Li2O6TeZr (space group R3) / mBJ / computed largest gap near EF: 4.309 eV / computed HOMO-LUMO gap: 4.309 eV [lab value: band gap = 4.08 eV]
Sr6Si4Sb7Se (space group P-1), middle pair / rev-vdW-DF2 / computed largest gap near EF: 0.561 eV / computed HOMO-LUMO gap: 0.000 eV
AlGaN2 (space group P3m1), Sn on the Ga site (site 1 of 2), 25% Sn / PBE+D3(BJ) / computed largest gap near EF: 0.872 eV / computed HOMO-LUMO gap: 0.000 eV
AlGaLa2O6 (space group R-3) / HSE06 / computed largest gap near EF: 6.013 eV / computed HOMO-LUMO gap: 6.013 eV
MgO2Zn (space group P3m1) / PBE / computed largest gap near EF: 1.800 eV / computed HOMO-LUMO gap: 1.800 eV [lab value: MgO2Zn (alloy, P63mc): band gap = 4.5 eV (film)]
CdMgSe2 (space group P3m1) / HSE06@PBE / computed largest gap near EF: 2.181 eV / computed HOMO-LUMO gap: 2.181 eV
MgO3Zn2 (space group I-4m2) / PBEsol / computed largest gap near EF: 1.372 eV / computed HOMO-LUMO gap: 1.372 eV [lab value: MgO3Zn2 (alloy, P63mc): band gap = 3.99 eV (film, optical transmission)]
O6PbSrTi2 (space group P4mm), Cl on the O site (4-fold site), 8.33% Cl / HSE06 / computed largest gap near EF: 1.744 eV / computed HOMO-LUMO gap: 0.688 eV / total spin moment per cell: 1 Bohr magnetons / largest local magnetic moment (spin contribution): 0.735 Bohr magnetons [lab value: Pb0.5Sr0.5TiO3 (alloy): optical gap = 3.55 eV (film)]
S3SeW2 (space group Pmn2_1), neutral vacant S site (site 2 of 3), 24-atom cell / HSE06@PBE / computed largest gap near EF: 0.802 eV / computed HOMO-LUMO gap: 0.802 eV
ZnSiO3 (space group Imm2), Al substituting for Zn, 25% Al / PBE0 / computed largest gap near EF: 3.169 eV / computed HOMO-LUMO gap: 0.000 eV
GeP, Se on the P site (site 1 of 3) in a sheet, 1 in 18 / PBE / computed largest gap near EF: 1.538 eV / computed HOMO-LUMO gap: 0.000 eV
GeMgN2 (space group P3m1), neutral antisite Ge on the Mg sublattice, 36-atom cell / PBE / computed largest gap near EF: 0.203 eV / computed HOMO-LUMO gap: 0.000 eV [lab value: GeMgN2 (Pna21): band gap = 4.28 eV (film, optical transmittance)]
As2Ga2In3P3 (space group Imm2), neutral vacant In site (site 2 of 3), 30-atom cell / PBEsol / computed largest gap near EF: 0.350 eV / computed HOMO-LUMO gap: 0.000 eV
MoTe4W (space group P-6m2) / HSE06@PBE (remark: doubtful: the step to a band edge, which was taken from another method's bands, may not hold here) / computed largest gap near EF: 1.149 eV / computed HOMO-LUMO gap: 1.149 eV
skippenite (Bi2Se2Te) (space group R-3m), neutral antisite Bi on the Se sublattice, 35-atom cell / PBE+D3(BJ) (remark: doubtful: the moment doesn't fit the electron count, so bands are partly filled on this k-mesh) / computed largest gap near EF: 0.331 eV / computed HOMO-LUMO gap: 0.000 eV [lab value: undoped Bi2Se2Te (alloy, R-3m): band gap = 0.25 eV (ARPES at 10-80 K)]
CdBeSeTe (space group P3m1) / PBE / computed largest gap near EF: 1.209 eV / computed HOMO-LUMO gap: 1.209 eV
cubic O3SrTi, neutral vacant Sr site, 40-atom cell / optB88-vdW / computed largest gap near EF: 1.937 eV / computed HOMO-LUMO gap: 0.000 eV [lab value: undoped O3SrTi (perovskite, Pm-3m): band gap = 3.3 eV]
Ba2HfO6Zr (space group P4/mmm) / RPBE / computed largest gap near EF: 3.435 eV / computed HOMO-LUMO gap: 3.435 eV
Ga3InS2Se2 (space group P3m1) / HSE06@PBE / computed largest gap near EF: 1.577 eV / computed HOMO-LUMO gap: 1.577 eV
Sc2Y2AlN5 (space group R3m), neutral Y vacancy (site 1 of 2), 30-atom cell / PBE (remark: doubtful: the moment doesn't fit the electron count, so bands are partly filled on this k-mesh) / computed largest gap near EF: 0.808 eV / computed HOMO-LUMO gap: 0.000 eV
2H-MoSe2 (space group P6_3/mmc), W on the Mo site, 1 in 8 / HSE06@PBE / computed largest gap near EF: 1.280 eV / computed HOMO-LUMO gap: 1.280 eV [lab value: undoped MoSe2 (layer-type, P63/mmc): band gap = 1.1 eV]
GaInSe2 (space group R3m), Te on the Se site (next to 3 In), 1 in 14 / HSE06 / computed largest gap near EF: 1.039 eV / computed HOMO-LUMO gap: 1.039 eV
S5SeSn3 (space group P3m1), P on the Se site, 1 in 4 / HSE06 / computed largest gap near EF: 0.667 eV / computed HOMO-LUMO gap: 0.000 eV / total spin moment per cell: 1 Bohr magnetons / largest local magnetic moment (spin contribution): 0.227 Bohr magnetons
Cd5Te6Zn (space group P31m), neutral vacant Te site (site 1 of 3), 36-atom cell / PBEsol / computed largest gap near EF: 1.080 eV / computed HOMO-LUMO gap: 1.080 eV